DFT results

formula & space group & case & observed & functional & remark & result \\
\hline
half-Heusler AsIrTi(110) surface & - & slab thickness = 6.2 Å & - & vdW-DF3-opt1 & doubtful: it includes the strain energy of another functional's geometry & surface energy 2.0 J/m² \\
CoNi$_2$Pd(110) surface & P4/mmm & slab thickness = 3.6 Å & - & HSE06 & doubtful: it includes the strain energy of another functional's geometry & surface energy 1.3 J/m² \\
Al$_{10}$Hg$_2$NbTaTi$_2$ & P4mm & mid pair & - & r2SCAN & - & density of states within about 0.4 eV of the Fermi level 0.499 states/eV per atom; interaction energy of the pair (negative for attraction) -0.604 eV \\
TeZr$_7$ & Fm-3m & Br dopant on a Te site ($\mathrm{Br_{Te}}$), substituted fraction x = 1/4 & - & r2SCAN & - & density of states within about 0.4 eV of the Fermi level 1.152 states/eV per atom \\
TiAgCuAl9 & P4mm & Cd substituting for Al (next to 8 Al, 2 Cu and 2 Ti), 1 in 36 & - & PBEsol & - & density of states within about 0.4 eV of the Fermi level 0.396 states/eV per atom \\
BaCdPbSrTe$_4$ & P-1 & - & - & HSE06 & - & computed band gap 0.9 eV \\
Au$_3$Ca$_2$Zn$_6$ & P31m & - & - & r2SCAN & - & lattice constant a 7.714 Å; lattice constant c 4.107 Å \\
CsLiTeCl6 & P312 & neutral Cl vacancy, 27-atom cell, from the pure elements & - & PBEsol & - & formation energy 1.9 eV \\
Pt$_2$Ta(110) surface & I4/mmm & slab thickness = 9.5 Å & - & HSE03+SOC & - & work function 5.0 eV \\
CHfNTi(110) surface & P4/mmm & slab thickness = 6.6 Å & - & PBEsol & - & work function 3.2 eV \\
AgCaPd & Imma & - & - & HSE12 & - & computed band gap 0.0 eV \\
AuCu5Zn2 & Pbam & Ag substituting for Au, 1 in 4 & - & r2SCAN+rVV10 & - & substitution energy 0.5 eV \\
Al$_3$Ru$_2$ & I4/mmm & Pt dopant on a Ru site ($\mathrm{Pt_{Ru}}$), substituted fraction x = 1/10 & - & HSE06 & - & substitution energy -1.0 eV \\
A15 IrV$_3$ & - & Zr dopant on a vanadium site ($\mathrm{Zr_{V}}$), substituted fraction x = 1/24 & - & r2SCAN & - & lattice constant a 4.786 Å; mean distance from the doped site to its 14 nearest neighbours 2.837 Å; change in volume per atom 1.910 % \\
SSe$_3$SnTi & Pm & isolated sheet, 1L nanosheet & - & LDA & - & density of states within about 0.2 eV of the Fermi level 0.223 states/eV per atom \\
Ba6Pt2PdAu & R3 & - & - & r2SCAN & - & lattice constant a 7.911 Å; lattice constant c 22.41 Å \\
Y2Cu2Ga & Cmmm & (110) surface, 11.6 Å film & - & HSE06 & - & computed band gap 0.0 eV \\
Se$_8$Ta$_5$ & C2/m & Cl dopant on a Se site ($\mathrm{Cl_{Se}}$) (site 1 of 3), substituted fraction x = 1/16 & - & HSE12s & - & density of states within about 0.4 eV of the Fermi level 0.371 states/eV per atom \\
Ti4NiZn & P4/mmm & (101) surface, 11.4 Å film & - & HSE06 & - & density of states within about 0.2 eV of the Fermi level 0.544 states/eV per atom \\
ordered NbS$_{0.5}$Se$_{1.5}$ & P-6m2 & - & - & LDA & - & density of states within about 0.4 eV of the Fermi level 0.747 states/eV per atom \\
B20 AlPt & - & Cr dopant on a Pt site ($\mathrm{Cr_{Pt}}$), substituted fraction x = 1/32 & - & PBEsol & doubtful & substitution energy 2.4 eV \\
TiAu2Cu & P4/mmm & Pt substituting for Au, 1 in 16 & - & r2SCAN & doubtful: the cells may differ in a second way, such as a distortion that only some of them made, so their differences needn't come from the stated change & density of states within about 0.4 eV of the Fermi level 0.503 states/eV per atom; spin polarisation near the Fermi level 22.29 %; net spin moment of the cell 7.531 μB; largest spin moment on one atom 0.813 μB \\
AgAu$_2$InSb(11-20) surface & P3m1 & slab thickness = 8.6 Å & - & MS-PBEl & - & density of states within about 0.2 eV of the Fermi level 0.312 states/eV per atom \\
NbSe$_5$Te$_3$W$_3$ & P3m1 & P dopant on a Se site ($\mathrm{P_{Se}}$) (site 3 of 5), substituted fraction x = 1/15 & - & PET-OMAD-S (machine-learned potential) & doubtful: it includes the strain energy of another functional's geometry & substitution energy 0.9 eV \\
Mg$_2$O$_4$Ti & P-1 & - & - & rigid-ion Morse (force field) & - & volume 12 Å³ per atom \\
H$_6$K$_2$Si & P-3m1 & - & H6K2Si (Fm-3m): highest zone-centre phonon 1739 cm⁻¹ (powder, Raman) & PBEsol & without LO-TO splitting & highest zone-center phonon frequency 1756 cm⁻¹ \\
CoPt2Ni & R-3m & (10-10) surface, 7.7 Å film & - & PBEsol & - & surface energy 2.3 J/m² \\
Cs$_3$PS$_3$ & R3m & neutral native Cs interstitial ($\mathrm{Cs_{i}}$), relative to the pure elements, supercell of 56 atoms & - & PET-OMat-S (machine-learned potential) & - & formation energy 1.0 eV \\
Pb5Se2Te3 & I4/mmm & (100) surface, 4.5 Å film & - & r2SCAN & - & computed smallest direct gap 1.584 eV \\
Cl$_3$V & R-3 & isolated sheet, 1L nanosheet & - & vdW-DF2 & doubtful: it includes the strain energy of another functional's geometry & formation energy -1.6 eV per atom \\
IrMo$_3$ & Pm-3n & Au dopant on a Mo site ($\mathrm{Au_{Mo}}$), substituted fraction x = 1/24 & - & MS-PBEl & - & density of states within about 0.4 eV of the Fermi level 0.900 states/eV per atom \\
TaFePt2 & I4/mmm & (100) surface, 5.7 Å film & - & v2-sregTM & - & density of states within about 0.2 eV of the Fermi level 0.948 states/eV per atom; spin polarisation near the Fermi level -9.56 %; largest spin moment on one atom 2.982 μB \\